Crystal  Symmetry  System  experiment  Method  Remark  Result
Ba2TaIrO6  P4/mmm  -  -  optB88-vdW  -  average volume per atom 13.8 Å^3/atom
SrV4Au3O12  P-1  -  -  PBE+U  -  highest spin magnetic moment among all atomic sites 1.840 μB
GaAlN2  P3m1  +0.75% biaxial strain in the (11-20) plane  -  DFT (PBE)  -  out-of-plane strain ε_⊥ for the (11-20) orientation -0.424 %
Co2Si-type dinickel germanide  -  -  formation enthalpy = -110.1 kJ/mol  r2SCAN meta-GGA  doubtful: it includes the strain energy of another functional's geometry  formation energy from the elements -0.27 eV/atom
Ni2GeO4 (nickel orthogermanate)  Fd-3m  +0.8% biaxial strain in the (001) plane  -  DFT (PBEsol)  doubtful  effective mass of electrons 0.71 m_0
TiTaRuCu  F-43m  -  -  PET-OMAD-S (machine-learned potential)  -  elastic stiffness coefficient c11 177.7 GPa; elastic stiffness coefficient c12 190.4 GPa; elastic stiffness coefficient c44 45.66 GPa
Nb2Se5  Pmmn  -  -  DFT-LDA  -  average volume per atom 28.2 Å^3/atom
Pb2CO3Br2  P4/mbm  at 5 GPa  -  WC  -  effective mass of electrons 0.52 m_0
Pb2SbTaO6  Amm2  -  -  r2SCAN meta-GGA  -  effective mass of electrons 0.63 m_0
Cs2SnGeBr6  P4/mmm  -  -  PET-MAD-S 1.6 (machine-learned potential)  -  Hill shear modulus 11.47 GPa; Hill-averaged Young's modulus 29.35 GPa; elastic stiffness coefficient c11 45.96 GPa; elastic stiffness coefficient c12 9.62 GPa; elastic stiffness coefficient c13 10.00 GPa; elastic stiffness coefficient c33 48.82 GPa
Al4P3As  Pm  +1.5% biaxial strain in the (100) plane, other dimensions held  -  DFT (PBEsol)  doubtful  directional harmonic mean hole mass ⟨1/m_h*⟩⁻¹ 0.320 m_0
In2BAlN4  I-4  -  -  r2SCAN meta-GGA  -  ρ 6.009 g/cm3; mean NN distance 1.790 angstrom; lattice constant a 4.581 angstrom; c-axis length 8.520 angstrom; average nearest-neighbor distance at the 4-coordinate B site 1.616 angstrom
AlB3N4  P-6m2  -  -  PBE+D3(BJ)  -  calculated bandgap 2.47 eV
W2MoO9  P-3m1  +3% biaxial strain in the (0001) plane  -  PET-OMat-S (machine-learned potential)  -  average volume per atom 14.6 Å^3/atom
V2O5 (vanadia)  Pmm2  -  V2O5 (Pmmn): volume = 12.80 Å³/atom (292 K, diffraction)  DFT (PBEsol)  -  average volume per atom 10.5 Å^3/atom
Y2Sc3InN6  Cm  -  -  DFT (PBE)  -  formation energy from the elements -1.44 eV/atom
CoSi  F-43m  -  -  DFT (PBE)  -  N(E) within ~0.2 eV of E_F 0.515 states/eV per atom; average v_F 5.639 10⁵ m/s; total energy with respect to the P213 structure 979.1 meV atom⁻¹
Cs2PNO6  Pm  -  -  SevenNet-0 (machine-learned potential)  without LO-TO splitting  ω_max(Γ) 1321 1/cm
GeAsSe  -  nanosheet, +2% uniaxial strain in its plane, at right angles to a shortest lattice vector, other dimensions held  -  HSE06@PBE  -  calculated bandgap 2.44 eV
TiNb2TaC4  P2/m  +0.8% biaxial strain in the (010) plane  -  optB86b-vdW  -  N(E) within ~0.2 eV of E_F 0.354 states/eV per atom
Fe3Co10Pt  P3m1  +2% biaxial strain in the (0001) plane  -  DFT (PBEsol)  -  lattice constant a 2.559 angstrom; c-axis length 27.96 angstrom; ρ 9.971 g/cm3; mean NN distance 2.448 angstrom; shortest bond length from Co to its first coordination sphere 2.409 angstrom; maximum distance from Co to its first-shell neighbors 2.655 angstrom
Sn7Si5  P3m1  -3% biaxial strain in the (0001) plane  -  LAK  doubtful  E_strained − E_unstrained 21.34 meV atom⁻¹
LuPtSn2  P4/mmm  -  -  PET-OMat-S (machine-learned potential)  -  min. optical phonon freq. at Γ (imag. as negative) 32.30 1/cm
wurtzite BP  P63mc  -  BP (F-43m): Debye temperature = 985 K  DFT-LDA  -  shear sound speed (polycrystalline) 7.434 km s⁻¹; Debye characteristic temperature from elastic data 1081 K
Ca2FeVO6  P4/mmm  -  -  DFT (PBE)  doubtful: it includes the strain energy of another functional's geometry  formation energy from the elements -2.36 eV/atom
In2AlP2As  P3m1  -  -  PBE+D4  -  effective mass of electrons 0.07 m_0
MnSe (manganese(II) selenide)  R-3m  -  MnSe (Fm-3m): density = 5.45 g/cm³  DFT (PBEsol)  -  ρ 5.979 g/cm3; mean NN distance 2.649 angstrom; lattice constant a 3.752 angstrom; c-axis length 9.153 angstrom; average nearest-neighbor distance at the 6-coordinate Se site 2.649 angstrom
Zr3Ag  Pm-3m  -1.5% biaxial strain in the (001) plane  -  r2SCAN meta-GGA  -  min. optical phonon freq. at Γ (imag. as negative) 99.09 1/cm
AgCrSeTe  R3m  +3% biaxial strain in the (0001) plane, other dimensions held  -  MACE-MPA-0 (machine-learned potential)  -  E_strained − E_unstrained 14.29 meV atom⁻¹; direction-averaged in-plane stress σ_ip (positive for tension) 2.520 GPa
TaPtS2Se2  P-3m1  -1% biaxial strain in the (0001) plane  -  DFT (PBE)  -  calculated bandgap 0.00 eV
AlScTa2O8  P2  -  -  GLLB-SC  -  directional harmonic mean hole mass ⟨1/m_h*⟩⁻¹ 2.802 m_0
Na6S2O8FCl  Fm-3m  -  -  HSE06 hybrid DFT  -  calculated E_g (direct) 6.688 eV